DFT results

BrO₂U (space group #63), +2.4% uniaxial strain along [100]
functional: vdW-DF2
volume: 23 Å³/atom
measured: unstrained BrO2U (Cmcm): volume = 20.63 Å³/atom (diffraction)

Ba₂GaNbO₆ (barium gallium niobium oxide) (space group #123)
functional: r²SCAN+D3(BJ)-ATM
remark: doubtful
directional harmonic mean hole mass ⟨1/mh*⟩⁻¹: 1.458 m_0

Re₃Ru intermetallic (space group #44), -3.6% uniaxial strain along [001], other dimensions held
functional: r2SCAN
density of states N(E) averaged over approximately EF ± 0.2 eV: 0.687 states/eV per atom
mean Fermi speed: 5.280 10⁵ m/s
energy relative to the unstrained structure: 41.46 meV atom⁻¹
axial stress under uniaxial loading (tensile positive): -26.66 GPa

AsFO (space group #9)
functional: r2SCAN
directional harmonic mean hole mass ⟨1/mh*⟩⁻¹: 1.692 m_0

Hf₂NbGe₂ (hafnium niobium germanide) (space group #127)
functional: MACE-MPA-0 (machine-learned potential)
remark: without LO-TO splitting
highest Γ-point phonon frequency: 223 cm⁻¹

body-centered cubic Ag₃O₄P, +1.5% biaxial strain in the (001) plane
functional: HSE06
calculated minimum vertical band gap: 1.893 eV
median photon energy hν for optical transitions: 10.54 eV
energy relative to the unstrained structure: 1.468 meV atom⁻¹
⟨σ∥⟩ (tension positive): 1.306 GPa

Ti₈Sn intermetallic (space group #139)
functional: PET-MAD-S 1.6 (machine-learned potential)
bulk modulus K: 99 GPa

In4Se3S2 (space group C2/m)
functional: PBEsol
enthalpy of formation: -0.5 eV per atom

C₁₀H₁₀O₂S₂ (space group #15), +0.75% biaxial strain in the (010) plane
functional: DD-r²SCANH
calculated electronic band gap: 6.4 eV

Sr₂CaGa₂As₄ (strontium calcium gallium arsenide) (space group #12), -3.6% biaxial strain in the (001) plane
functional: r2SCAN
maximum distance from Ca to its first-shell neighbors: 3.252 angstrom
strain perpendicular to the (001) plane: 2.079 %

TiSn₂PtSe₈ (titanium tin platinum selenide) (space group #8)
functional: PET-OMat-S (machine-learned potential)
remark: doubtful: it includes the strain energy of another functional's geometry
enthalpy of formation: -0.5 eV per atom

BaSrMnVO6 (space group F-43m)
functional: optB88-vdW
density of states N(E) averaged over approximately EF ± 0.2 eV: 0.222 states/eV per atom
spin polarisation of the electronic states near the Fermi level: -63.08 %
maximum local spin moment: 2.168 μB